DFT results

SevenNet-l3i5 (machine-learned potential) predicts that AlB2P2As (space group P3m1) (remark: doubtful: it relaxed to a cell whose proportions differ from the given one's by over 8%) has a mean atomic volume of 14.3 Å³/atom.

DFT (PBEsol) predicts that defect chalcopyrite zinc aluminum selenide has a mean atomic volume of 23.6 Å³/atom. Measurements on it find a volume of 23.58 Å³/atom (diffraction).

PET-OMat-S (machine-learned potential) predicts that MnFePdNi5 (space group P4/mmm) has a mean atomic volume of 11.8 Å³/atom.

PET-OMAD-S (machine-learned potential) gives GeSb2Se2Te2 (space group R-3m) a mean atomic volume of 26.3 Å³/atom.

PET-OMat-S (machine-learned potential) predicts that GaBN2 (space group R3m) has a mean atomic volume of 8.8 Å³/atom.

DFT (PBEsol) gives CdIn2Se3S (space group P1) a mean atomic volume of 27.5 Å³/atom.

DFT-LDA gives Y2InAlO6 (space group R3) a mean atomic volume of 11.9 Å³/atom.

DFT (PBEsol) gives MgHgSe2 (space group R3m) a mean atomic volume of 27.6 Å³/atom.